DFT results

Within PET-MAD-S 1.6+D3(BJ) (machine-learned potential), LiSrTeF (P4/nmm) is found to have a heat of formation of -2.6 eV per atom.
Co₂VGe (Fm3̄m) was studied in PBEsol, where its total magnetic moment per atom equals 0.7 Bohr magnetons per atom.
When Co2Si (Pnma) is measured, the volume is 10.89 Å³/atom (diffraction). Within AM05, Co₂Si (P6₃/mmc) is found to have an atomic volume of 10 Å³ per atom.
Within SOGGA, Pt₂GeSn (Fdd2) is found to have an atomic volume of 18 Å³ per atom.
Within r2SCAN, In₃AsSb₂ (P3̄m1) (+0.8% axial strain in the [0001] direction) is found to have a mean lateral strain ε_lat of -0.267 %.
Experimentally, unstrained CaGe2O5 (P-1) has a volume of 11.35 Å³/atom (diffraction). CaGe₂O₅ (P1̄) ((010) plane strained biaxially by +2%) was studied in PBEsol, where its atomic volume equals 12 Å³ per atom.
Al₄IrNiCo₂ (Pmm2) was studied in r2SCAN (remark: doubtful), where its compression modulus equals 191 GPa.
PbRb₂Br₄ (C2/m) was studied in HSE06 (remark: doubtful: it relaxed to a cell whose proportions differ from the given one's by over 8%), where its computed smallest direct gap equals 3.873 eV.
Within PET-OMat-S (machine-learned potential), ZnAgCr₄Se₈ (F4̄3m) is found to have a heat of formation of -0.5 eV per atom.
Ni₃Hf₂Si₄ (P3̄m1) was studied in OFR2, where its computed band gap equals 0.0 eV.
Within HSE06, CaTe2O5 (C2/c) is found to have a computed band gap of 3.9 eV.
Hf2AlN (R3m) was studied in PBEsol, where its atomic volume equals 15 Å³ per atom.
Al₂Cr₃ZrC₂ (P3m1) was studied in HSE06, where its atomic volume equals 12 Å³ per atom.
Within HSE06, AuLi₃I₄ (Amm2) (fixed Li₃AgI₄ cell) is found to have a mean NN distance of 2.788 Å and a mean distance between the gold site and the 4 closest atoms of 2.822 Å.
MoSnS2Se2 (R3m) (at 3 GPa) was studied in r2SCAN+D3(BJ), where its DOS near EF (about ±0.2 eV) equals 0.118 states/eV per atom.
Within SCAN+rVV10, Ga₆PAs₅ (R3) is found to have a threshold energy for strong absorption (10 per micrometer) of 2.254 eV, a reflectance R at λ = 589 nm of 36.22 %, a 589 nm refractive index of 4.003, a k at 589 nm of 0.270, a 193 nm refractive index of 1.240 and a k at 193 nm of 2.855.
Within SevenNet-0 (machine-learned potential), GaIn₄PAs₄ (Imm2) is found to have an arithmetic mean of the Voigt and Reuss shear moduli of 20.51 GPa, a Hill-averaged Young's modulus of 53.72 GPa, an isotropic Poisson ratio (VRH) of 0.310, an empirical-model Hv of 3.096 GPa, a polycrystalline P-wave velocity of 3.793 km s⁻¹ and an isotropic aggregate VS of 1.991 km s⁻¹.
CsKCa2Bi2 (P4mm) was studied in TPSS, where its threshold energy for strong absorption (10 per micrometer) equals 1.921 eV, its reflectance R at λ = 589 nm equals 34.83 %, its 589 nm refractive index equals 3.716, its k at 589 nm equals 0.754, its 193 nm refractive index equals 0.871 and its k at 193 nm equals 1.038.
Within r2SCAN+D3(BJ), C₄H₁₀Br₂AuN₁₀ (P1̄) is found to have a crystal density of 2.975 g/cc, a mean NN distance of 1.297 Å, an a-axis length of 5.261 Å, a lattice parameter b of 6.777 Å, a cell parameter along the c axis of 9.148 Å and a mean distance between the gold site and the 2 closest atoms of 2.059 Å.
Au₄V (C2/m) ((001) plane strained biaxially by -1.6%) was studied in PBEsol, where its a-axis length equals 8.923 Å, its lattice parameter b equals 3.911 Å, its cell parameter along the c axis equals 6.428 Å, its crystal density equals 17.20 g/cc, its mean NN distance equals 2.776 Å and its shortest V nearest-neighbour distance equals 2.779 Å.
PuGe₃ (P4/mmm) was studied in LDA (remark: doubtful: it includes the strain energy of another functional's geometry), where its heat of formation equals -0.5 eV per atom.
Within r2SCAN, Au₂NaK₃As₂ (Pm) is found to have a CBM effective mass of 0.28 mₑ.
Within HSE06+D3(BJ), Pt₂TiS₅Se (Cm) (-0.75% axial strain in the [100] direction) is found to have a computed smallest direct gap of 1.342 eV.
Within SevenNet-0 (machine-learned potential), TaScSr₂O₆ (P4/mmm) is found to have a c44 of 62.84 GPa, an isotropic Poisson ratio (VRH) of 0.267, a polycrystalline P-wave velocity of 6.550 km s⁻¹, an isotropic aggregate VS of 3.692 km s⁻¹ and a θD from the mean sound velocity of 511.6 K.
Within r2SCAN, In₂Ti₅N₃ (R3̄m) is found to have a DOS near EF (about ±0.2 eV) of 0.569 states/eV per atom.
Mo₈Ni (I4/mmm) was studied in PET-OMat-S (machine-learned potential), where its arithmetic mean of the Voigt and Reuss shear moduli equals 62.31 GPa, its Hill-averaged Young's modulus equals 171.7 GPa, its c11 equals 316.4 GPa, its c12 equals 196.7 GPa, its c13 equals 178.7 GPa and its c33 equals 360.4 GPa.
Within PBEsol, V4Pd4AgAu3 (C2) (+1% biaxial strain in the (001) plane, other dimensions held) (remark: doubtful) is found to have a DOS near EF (about ±0.4 eV) of 0.823 states/eV per atom, a largest local spin magnetic moment μ_spin of 0.981 Bohr magnetons, a strain energy per atom of 3.475 meV atom⁻¹ and a mean in-plane stress σ∥ (positive = tensile) of 3.773 GPa.
Within HSE06, Al₆SbAs₅ (R3) is found to have a computed band gap of 2.1 eV.
Within vdW-DF3-opt1, W2CoRh (P1) (P1 order with 50% unlike pairs) is found to have a DOS near EF (about ±0.4 eV) of 0.834 states/eV per atom.
ZnCd₂Mg₃Se₆ (P4̄m2) was studied in HSEsol, where its computed smallest direct gap equals 2.415 eV and its reciprocal of the direction-averaged inverse hole effective mass equals 0.423 mₑ.
GaMn₂Ta (P4/mmm) ((001) plane strained biaxially by +3.6%, remaining dimensions unchanged) was studied in PBEsol, where its mean NN distance equals 2.632 Å, its shortest Ta nearest-neighbour distance equals 2.632 Å and its maximum distance from Ta to its first-shell neighbors equals 3.151 Å.
Within PET-OMat-S (machine-learned potential), GaAgMg₂Te₃Se (Cm) (Cm atomic arrangement with 50% mixed pairs) is found to have an energy relative to the Cm ordering with 67% unlike pairs of 14.05 meV atom⁻¹.